Computed values

r2SCAN0 run on SnGeSi6 [Cm] finished: calculated bandgap energy = 1.5 eV
PBEsol run on Cd2SnSe2Te [Imm2], constrained to the Ge2SnSe2Te lattice finished: calculated bandgap energy = 0.0 eV
PBE run on NiAgIn [P6_3/mmc] finished: calculated bandgap energy = 0.0 eV
HSE06@PBE run on InAlN2 [P3m1], +2.25% uniaxial strain along [1-100], other dimensions held finished: calculated bandgap energy = 2.0 eV; vs expt.: Al0.5In0.5N (alloy, wurtzite, P63mc): optical gap 2.56 eV (film, sputtered on sapphire, degenerate n-type 10^20-10^21 cm-3, Burstein-Moss shifted)
HSE06@PBE run on Ga5AlAs6 [C222], +1% equibiaxial strain in (001) finished: calculated bandgap energy = 0.9 eV
PBE run on MgI2O6 [P21] finished: calculated bandgap energy = 3.5 eV
HSE06@PBE run on Pb2ZrHfO6 [R3m], +1.6% uniaxial strain along [0001], other dimensions held (remark: doubtful: the step to a band edge, which was taken from another method's bands, may not hold here) finished: calculated bandgap energy = 4.4 eV
PBE run on MgGeO3 [R32], at 8 GPa finished: calculated bandgap energy = 3.1 eV; vs expt.: MgGeO3 (Pbca) at ambient pressure: optical gap 5.68 eV (polycrystal, 295 K, diffuse reflectance)
PBEsol run on tetragonal GeO2 finished: calculated bandgap energy = 1.2 eV; vs expt.: band gap 4.68 eV (rutile, 10 K, optical absorption)
PBE0+D3(BJ) run on MgHfTiO5 [Amm2], -3% equibiaxial strain in (100) finished: calculated bandgap energy = 5.7 eV
HSE06+D3(BJ)-ATM run on TlCuAl2O4 [P-6m2] finished: calculated bandgap energy = 0.0 eV
LDA run on Sn2ZrTiO6 [P4mm] finished: calculated bandgap energy = 0.9 eV
WC run on CaAl2HfO6 [Imm2], at 6 GPa finished: calculated bandgap energy = 4.1 eV
HSE06@PBE run on cubic CsPbCl3 finished: calculated bandgap energy = 2.6 eV
vdW-DF-cx run on 2H-MoTe2 [P6_3/mmc], ε_[1-100] = +2.4%, uniaxial finished: calculated bandgap energy = 0.6 eV; vs expt.: unstrained MoTe2 (P63/mmc): band gap 1.0 eV (single crystal, resistivity versus temperature)
LDA run on CaIr2As2 [I4/mmm], constrained to the CaCo2As2 lattice finished: calculated bandgap energy = 0.0 eV
LDA run on beta′-AuZn, at 5 GPa finished: calculated bandgap energy = 0.0 eV; vs expt.: AuZn (CsCl type, Pm-3m) at ambient pressure: band gap 0 eV (a metal, no gap)
rSCAN run on Ru2CuAl5 [Pmm2] finished: calculated bandgap energy = 0.0 eV
PBE0 run on AgSbCl4 [C2/m], +3% biaxial strain in (100), no Poisson relaxation finished: calculated bandgap energy = 3.5 eV
PBEsol run on CdAl2Se2Te2 [P1] finished: calculated bandgap energy = 0.4 eV
GW (G₀W₀@PBE) run on anatase-type ZrO2, constrained to the SnO2 lattice finished: calculated bandgap energy = 5.5 eV; vs expt.: unstrained ZrO2 (phase not stated): band gap 5.8 eV
HSE06@PBE run on RbInHf2O6 [I-42m], at 4 GPa finished: calculated bandgap energy = 3.1 eV
PBE run on TaNb2N3 [Cm], ε_[010] = -0.75%, uniaxial finished: calculated bandgap energy = 0.0 eV
PBE+rVV10L run on Mo2SeTe3 [P3m1], ε_[0001] = -2%, uniaxial finished: calculated bandgap energy = 0.4 eV